Computed values

- Al5 As4 N1 (Imm2), cell parameters taken from Ga5NAs4: HSE06 hybrid DFT calculated minimum direct energy gap 0.732 eV
- Cu3 Li1 (Pm-3m): r2SCAN meta-GGA length of lattice vector a 3.586 Å, density 7.114 g/cc, average nearest-neighbor distance ⟨dNN⟩ 2.536 Å, mean interatomic distance between copper and its 12 nearest neighbouring atoms 2.536 Å
- As1 Ba1 Bi1 O6 Sr1 (R3): LC-ωPBE V/N 13.8 A^3/atom
- Al1 Au1 S2 (I-42d): r2SCAN meta-GGA ΔEf -0.73 eV per atom
- C1 Cu1 N1 S1 (P63mc), biaxial ε∥ = +1%, (10-10) plane: optPBE-vdW energy difference ΔE with respect to the unstrained lattice 1.107 meV/atom, average in-plane normal stress (+ tensile, − compressive) 1.099 GPa
- Ag1 Ga3 Sc2 (Pmm2), at p = 16 GPa: DFT-LDA N(E) within ~0.2 eV of EF 0.546 states/eV per atom
- Al1 H1 O3 Sr2 (I4mm): r2SCAN+rVV10 hole effective mass (harmonic mean over directions) 1.237 m_0
- F6 Rb1 Rh1 Sr1 (P312): r2SCAN-L (remark: doubtful) conduction-band effective mass 4.91 m_0
- AgGaSe2 (P-4m2): DFT (PBEsol) lowest zone-center optical phonon frequency (negative if imaginary) 38.57 cm^-1
- H1 I1 S1 Sr1 (P63mc): DFT-LDA (remark: doubtful: it relaxed to a cell whose proportions differ from the given one's by over 8%) lowest zone-center optical phonon frequency (negative if imaginary) 41.66 cm^-1
- CuAu-type copper indium sulfide, biaxial ε∥ = +1%, (001) plane: WC (remark: without LO-TO splitting) highest phonon wavenumber at q = 0 (without LO–TO splitting) 300 cm^-1; vs experiment: unstrained CuInS2 (I-42d): highest zone-centre phonon 328 cm⁻¹ (infrared spectroscopy)
- O6 Sb1 Sc1 Sr2 (I4/m), biaxial ε∥ = +0.8%, (110) plane: DD-r2SCANH calculated minimum direct energy gap 6.765 eV